DFT results

Within SCAN+rVV10, MgCu2SiSSe3 (space group Cm, monoclinic) is found to have a computed E_g (direct) of 1.362 eV.
BaRuO3 (barium ruthenium trioxide) (space group P2_1/m, monoclinic) (on the lattice of SrRuO3) was studied in hybrid DFT (HSE06), where its computed E_g (direct) equals 1.463 eV, its G_Hill equals 77.42 GPa, its Hill-averaged Young's modulus equals 206.0 GPa, its ν (Hill average) equals 0.331, its polycrystalline longitudinal sound velocity equals 6.318 km s⁻¹ and its isotropic aggregate V_S equals 3.179 km s⁻¹.
Within DD-r²SCANH, C10H4N2S2 (space group P-1, triclinic) is found to have a computed E_g (direct) of 4.057 eV.
Within hybrid DFT (HSE06), Ba2LaAcO4Br2 (space group Amm2, orthorhombic) is found to have a computed E_g (direct) of 4.493 eV.
Within r²SCAN+rVV10, CTe2 (carbon ditelluride) (space group P4_2/mnm, tetragonal) (at 2 GPa) (remark: doubtful: the gap is so narrow that the bands may be crossed or inverted) is found to have a computed E_g (direct) of 1.216 eV.
LiNbO3-type zinc metagermanate (space group R3c, rhombohedral) (at 4.5 GPa) was studied in TASK, where its computed E_g (direct) equals 3.366 eV.
IrAlCl6 (space group C2/m, monoclinic) (on the lattice of CoAlCl6) was studied in hybrid DFT (HSE06), where its computed E_g (direct) equals 3.647 eV.
scheelite-type zirconium orthogermanate (+2.25% shear strain between [100] and [001]) was studied in mBJ, where its computed E_g (direct) equals 5.437 eV.
Within DD-r²SCANH, BaSeI (space group Immm, orthorhombic) (on the lattice of BaSeBr) is found to have a computed E_g (direct) of 3.550 eV.
Ag3Cd2AsO6 (space group C2/m, monoclinic) (+1.2% shear strain between [010] and [100]) was studied in hybrid DFT (HSE06), where its computed E_g (direct) equals 1.428 eV, its strain energy per atom equals 0.274 meV/atom and its shear component of the stress tensor equals 0.518 GPa.
Within GW (G0W0@HSE06), Cd5HgSTe5 (space group Pmm2) is found to have a computed E_g (direct) of 1.306 eV and a median photon energy of the optical transitions of 5.116 eV.
ordered In0.25Ga0.75P0.5As0.5 (space group R3m, rhombohedral) was studied in B3LYP, where its computed E_g (direct) equals 1.269 eV.
Within r²SCAN+D3(BJ), LiH3N3C3Se3Cl (space group R3m, rhombohedral) (at 8 GPa) is found to have a computed E_g (direct) of 1.304 eV.
C6H4BCl3N2Se (space group C2/m) was studied in DD-r²SCANH, where its computed E_g (direct) equals 3.658 eV.
WS2 (tungsten(IV) sulfide) (space group P-6m2, hexagonal) (+1.5% biaxial strain in the (0001) plane, other dimensions held) was studied in HSE06+D3, where its computed E_g (direct) equals 2.135 eV, its hole effective mass m_h* harmonically averaged over directions equals 0.656 mₑ, its strain energy per atom equals 7.594 meV/atom and its mean in-plane normal stress in the tension-positive convention equals 4.452 GPa. Experiment gives WS2 (single layer, P63/mmc) a hole mass of 0.39 m_e (monolayer, film, 300 K, parabolic fit of ARPES bands). Experiment gives unstrained WS2 (P63/mmc) a smallest direct gap of 1.98 eV (300 K, A exciton transition energy, exciton binding not added).
In2Al5As4Sb3 (space group R3m, rhombohedral) was studied in hybrid DFT (HSE06), where its computed E_g (direct) equals 0.344 eV.